Simulation summary

GGA-PBEsol gives Zr2ReCN (space group P4/nmm) a bulk modulus of 276 GPa.

r²SCAN predicts that CaHfNi2BiSb (space group P-4m2) has a bulk modulus of 93 GPa.

r²SCAN gives Li4RhH4 (space group I4/m) a bulk modulus of 42 GPa.

r2SCAN+U predicts that CsCuO (space group P-3m1) has a bulk modulus of 24 GPa.

r2SCAN+rVV10 predicts that RbPO3 (space group P2_1/c) has a bulk modulus of 33 GPa.

r²SCAN predicts that NdZn4Ge (space group P-6m2) has a bulk modulus of 80 GPa.

r²SCAN gives Cd2Si3Se7S (space group Cm) a bulk modulus of 19 GPa.

r²SCAN gives CoCuAl3 (space group C2/m) a bulk modulus of 133 GPa.

r2SCAN+rVV10 predicts that Cs3Rb5(SH)4I4 (space group R3m) has a bulk modulus of 11 GPa.

r2SCAN+rVV10 gives PbBi2Te4 (space group C2/c) a bulk modulus of 27 GPa. Experimentally, PbBi2Te4 (R-3m) has a bulk modulus of 41.5 GPa (powder, synchrotron X-ray diffraction in a diamond anvil cell).

r²SCAN predicts that Ta4CoSi (space group P4/mcc) has a bulk modulus of 228 GPa.

r2SCAN+rVV10 predicts that InTe (space group Fm-3m) has a bulk modulus of 50 GPa. In the lab, it shows a bulk modulus of 69.7 GPa (6-coordinate).